First-principles data

With HSE06@PBE, we obtain for a two-dimensional (2D) nanosheet of In2GaSe3 (uniaxial strain εxx = -1%, x ∥ shortest lattice vector) a calculated bandgap energy of 2.49 eV.
With HSE, we obtain for chalcopyrite silver gallium sulfide in I-42d, tetragonal (at 2 GPa) a calculated bandgap energy of 2.27 eV. As measured, AgGaS2 (I-42d) at ambient pressure has a band gap of 2.7 eV (77 K, photoluminescence excitation).
Calculations on SnWO5 in Cc (-2% uniaxial strain along [010]) with HSE06@PBE yield a calculated bandgap energy of 3.43 eV.
With GGA-PBEsol, we obtain for LaMnAl2 in P4/mmm, tetragonal a calculated bandgap energy of 0.00 eV.
With HSE, we obtain for LaTaP2Br2 in R-3m, rhombohedral (with the lattice vectors of LaTaP2Cl2) a calculated bandgap energy of 0.22 eV.
Calculations on Y3AlN4 in P3m1, trigonal with GW (G0W0@PBE) yield a calculated bandgap energy of 2.42 eV.
Calculations on BaSrHfTiO6 in Pmmm (+2% biaxial strain in the (100) plane) with HSE03 yield a calculated bandgap energy of 3.55 eV.
With GGA-PBE, we obtain for Ge3Si5C5Sn3 in R3m, rhombohedral a calculated bandgap energy of 0.00 eV.
Calculations on PbZnSSe in P3m1, trigonal with r²SCAN yield a calculated bandgap energy of 0.80 eV.
With GW (G0W0@PBE), we obtain for InGaN2 in P3m1, trigonal (sheared by +3.6% between the [0001] and [1-100] axes) a calculated bandgap energy of 0.93 eV. Measurements on In0.5Ga0.5N (alloy, wurtzite, P63mc) find a band gap of 1.75 eV (film, 295 K, optical absorption).
With GGA-PBEsol, we obtain for NaGa4 in I4/mmm (-3.6% biaxial strain in the (001) plane) a calculated bandgap energy of 0.00 eV.
With LDA, we obtain for SnSi4CGe4 in R3m, rhombohedral (at 6 GPa) a calculated bandgap energy of 0.00 eV.
With GGA-PBEsol, we obtain for AgAuTe in Cmcm (-3% uniaxial strain along [001]) a calculated bandgap energy of 0.00 eV.
With PBE0, we obtain for ScInAlN3 in P-3m1, trigonal (P-3m1 chemical order, 17% hetero-pairs) a calculated bandgap energy of 2.50 eV.
With LDA, we obtain for La2RuAlO6 in P4/mmm, tetragonal a calculated bandgap energy of 0.00 eV.
Calculations on zinc-blende CdS in F-43m (+1% uniaxial strain along [001]) with GW (G0W0@PBE) yield a calculated bandgap energy of 1.91 eV. Measurements on unstrained CdS (sphalerite, F-43m) find a band gap of 2.42 eV (298 K).
Calculations on TaRuIrCo in Pmmm, orthorhombic (at 7.5 GPa) with vdW-DF-cx yield a calculated bandgap energy of 0.00 eV.
With LDA, we obtain for BaVSe3 in P63/mmc (spins ferromagnetic) a calculated bandgap energy of 0.00 eV.
With GGA-PBE, we obtain for Ru6GeAs in R-3m a calculated bandgap energy of 0.00 eV.
Calculations on MgSiN2 (magnesium silicon nitride) in P3m1, trigonal with GW (G0W0@PBE) yield a calculated bandgap energy of 3.17 eV. Experimentally, MgSiN2 (wurtzite-type superstructure, orthorhombic, Pna21) has a band gap of 5.6 eV (powder, X-ray absorption and emission spectroscopy).
Calculations on MgZnPt6O8 in Pm-3, cubic with TPSS yield a calculated bandgap energy of 0.00 eV.
With GGA-PBE, we obtain for CaNiOS in Pmmm, orthorhombic a calculated bandgap energy of 0.00 eV.
Calculations on HfZrMoN3 in P3m1, trigonal ((0001) in-plane biaxial strain of +2.4%) with r2SCAN+rVV10 yield a calculated bandgap energy of 0.00 eV.
Calculations on NiN6H12O4 in C2/m (+3.6% uniaxial strain along [010]) with HSE03 yield a calculated bandgap energy of 3.09 eV.